## Mg5ZnO6 in Amm2, neutral O vacancy (site 5 of 6), 48-atom cell
B3LYP results
calculated widest DOS gap near the Fermi level EF: 3.439 eV
calculated energy gap between occupied and unoccupied states: 3.439 eV

## Sc5In2N7 in Immm, Hg substituting for In, 1 in 4
r²SCANh results
calculated widest DOS gap near the Fermi level EF: 1.370 eV
calculated energy gap between occupied and unoccupied states: 0.000 eV

## C2 Ca1 K2 O6 in C2/m, neutral oxygen vacancy (VO), 33-site supercell
r2SCAN results
calculated widest DOS gap near the Fermi level EF: 3.586 eV
calculated energy gap between occupied and unoccupied states: 3.586 eV

## alpha-CdSO4, neutral sulfur-on-cadmium antisite defect (SCd), 24-site supercell
LDA results
calculated widest DOS gap near the Fermi level EF: 1.052 eV
calculated energy gap between occupied and unoccupied states: 0.228 eV

## Co4 Nb4 Pb1 Sn3 in P-43m, aluminum-on-tin substitution (AlSn), 1 out of 6
PBEsol results
calculated widest DOS gap near the Fermi level EF: 0.909 eV
calculated energy gap between occupied and unoccupied states: 0.000 eV

## Br1 Cl3 Cs2 Rb2 in Pmm2, neutral chlorine-on-bromine antisite defect (ClBr), +0.8% biaxial strain in the (100) plane ({110} in the parent tetragonal cell), 32-atom supercell
HSE06 results
calculated widest DOS gap near the Fermi level EF: 5.810 eV
calculated energy gap between occupied and unoccupied states: 5.810 eV

## Al2 In5 N7 in C2
LDA results
calculated widest DOS gap near the Fermi level EF: 0.610 eV
calculated energy gap between occupied and unoccupied states: 0.610 eV

## BiSb3Se3Te3, sheet
HSE06 results
calculated widest DOS gap near the Fermi level EF: 0.986 eV
calculated energy gap between occupied and unoccupied states: 0.986 eV

## ZrO2 in Pca21, neutral Zr vacancy, 24-atom cell
SCAN results
calculated widest DOS gap near the Fermi level EF: 2.835 eV
calculated energy gap between occupied and unoccupied states: 0.272 eV
experimental value: undoped ZrO2 (phase not stated): band gap = 5.6 eV (nominal reported gap)

## ordered Mg0.5Zn0.5O in P3m1
PBEsol+U results
calculated widest DOS gap near the Fermi level EF: 1.878 eV
calculated energy gap between occupied and unoccupied states: 1.878 eV
experimental value: Mg0.5Zn0.5O (alloy): band gap = 4.5 eV (film)

## Be1 Li1 P1 in P4/nmm
r2SCAN results
calculated widest DOS gap near the Fermi level EF: 1.561 eV
calculated energy gap between occupied and unoccupied states: 1.561 eV

## S1 Se1 W1 in P-6m2
rev-vdW-DF2 results
calculated widest DOS gap near the Fermi level EF: 0.844 eV
calculated energy gap between occupied and unoccupied states: 0.844 eV
experimental value: S1 Se1 W1 (P3m1): optical gap = 1.9 eV (film, 1 layer, 0 K, photoluminescence)

## ordered Ga0.5Al0.5N in R3m, lead-on-gallium substitution (PbGa), 1 out of 7
PBEsol+D3(BJ) results
calculated widest DOS gap near the Fermi level EF: 1.349 eV
calculated energy gap between occupied and unoccupied states: 0.000 eV

## Cu7 Na1 O4 in C2/m, chlorine-on-oxygen substitution (ClO) (4-fold site), 1 out of 8
HSEsol results
calculated widest DOS gap near the Fermi level EF: 0.769 eV
calculated energy gap between occupied and unoccupied states: 0.000 eV

## Al3PSb2 in Imm2, Si substituting for Al (next to 2 P and 2 Sb), 6.67% Si
PBE0 results
remark: doubtful
calculated widest DOS gap near the Fermi level EF: 1.050 eV

## As1 Bi3 Ca2 Mg4 in P3m1, neutral bismuth vacancy (VBi) (site 3 of 3), 30-site supercell
r2SCAN results
remark: doubtful
calculated widest DOS gap near the Fermi level EF: 0.985 eV

## C2 Hf1 Si1 in Cmc2_1, neutral carbon vacancy (VC) (next to 3 Hf and 1 Si), 32-atom supercell, +1.5% in-plane biaxial strain, (10-10)-oriented in the ordered crystal's frame
r²SCAN+D3(BJ) results
remark: doubtful: the moment doesn't fit the electron count, so bands are partly filled on this k-mesh
calculated widest DOS gap near the Fermi level EF: 0.533 eV
calculated energy gap between occupied and unoccupied states: 0.000 eV

## O6 Si2 Sn1 in C2, indium-on-tin substitution (InSn), 1 out of 4
PBEsol results
calculated widest DOS gap near the Fermi level EF: 3.183 eV
calculated energy gap between occupied and unoccupied states: 0.000 eV

## Al5 Ga1 Sb6 in Pm, neutral gallium-on-aluminum antisite defect (GaAl) (site 3 of 5), 24-site supercell
HSE06@PBE results
calculated widest DOS gap near the Fermi level EF: 1.255 eV
calculated energy gap between occupied and unoccupied states: 1.255 eV

## In3GaAl2N6 in P3m1, neutral Al-on-In antisite (site 2 of 3), 36-atom cell
PBEsol results
calculated widest DOS gap near the Fermi level EF: 0.673 eV
calculated energy gap between occupied and unoccupied states: 0.673 eV

## monoclinic NaOH
LDA results
calculated widest DOS gap near the Fermi level EF: 2.841 eV
calculated energy gap between occupied and unoccupied states: 2.841 eV

## zinc-blende ZnS in F-43m
HSE06@PBE results
calculated widest DOS gap near the Fermi level EF: 3.397 eV
calculated energy gap between occupied and unoccupied states: 3.397 eV
experimental value: band gap = 3.67 eV (zinc-blende, 298 K, direct, optical absorption)

## LaSc2RuO6 in R3, N substituting for O (3-fold site), 1 in 24
PBE0+D3(BJ)-ATM results
remark: doubtful
calculated widest DOS gap near the Fermi level EF: 2.925 eV

## Y2CdSe4 in I41/amd, S substituting for Se, 1 in 16
HSE06@PBE results
calculated widest DOS gap near the Fermi level EF: 1.495 eV
calculated energy gap between occupied and unoccupied states: 1.495 eV

## Be3 Cd1 S3 Se1 in P3m1, neutral sulfur vacancy (VS) (site 3 of 3), 32-site supercell
HSE06@PBE results
calculated widest DOS gap near the Fermi level EF: 1.269 eV
calculated energy gap between occupied and unoccupied states: 1.269 eV

## rhombohedral NaNbO3 in R3c, nitrogen-on-oxygen substitution (NO), 1 out of 18
r²SCANh results
calculated widest DOS gap near the Fermi level EF: 0.991 eV
calculated energy gap between occupied and unoccupied states: 0.945 eV
net spin magnetic moment per cell: 1 μB
largest single-site spin moment (m_max): 0.605 μB
experimental value: undoped NaNbO3 (Pbcm): band gap = 3.78 eV (295 K, spectroscopic ellipsometry)

## Sn3N4 in I41/amd
r²SCAN+D3(BJ) results
calculated widest DOS gap near the Fermi level EF: 0.922 eV
calculated energy gap between occupied and unoccupied states: 0.922 eV
experimental value: Sn3N4 (γ, spinel, Fd-3m): band gap = 1.6 eV (direct, approximate)

## MgO in Fm-3m, P substituting for O, 1 in 16
HSEsol results
calculated widest DOS gap near the Fermi level EF: 3.889 eV
calculated energy gap between occupied and unoccupied states: 0.000 eV
net spin magnetic moment per cell: 1 μB
largest single-site spin moment (m_max): 0.326 μB
experimental value: undoped MgO (magnesia, Fm-3m): band gap = 7.8 eV

## ordered ZnSe0.5Te0.5 in R3m, neutral zinc-on-selenium antisite defect (ZnSe), 28-site supercell
r2SCAN results
remark: doubtful
calculated widest DOS gap near the Fermi level EF: 0.400 eV
experimental value: undoped ZnSe0.5Te0.5 (alloy, F-43m): band gap = 2.12 eV

## M'-YTaO4 in P2/c, neutral O vacancy (3-fold site), 24-atom cell
HSE06@PBE results
calculated widest DOS gap near the Fermi level EF: 3.561 eV
calculated energy gap between occupied and unoccupied states: 2.132 eV
experimental value: YTaO4 (P2/c): optical gap = 5.1 eV (at an unstated temperature, from absorption and luminescence, on a powder)

## Ag4ClI3 in P3m1, neutral Cl-on-I antisite (site 2 of 3), 32-atom cell
HSE06@PBE results
calculated widest DOS gap near the Fermi level EF: 2.195 eV
calculated energy gap between occupied and unoccupied states: 2.195 eV

## KCoO2 in Cmme, neutral K vacancy, 32-atom cell
LDA results
calculated widest DOS gap near the Fermi level EF: 0.289 eV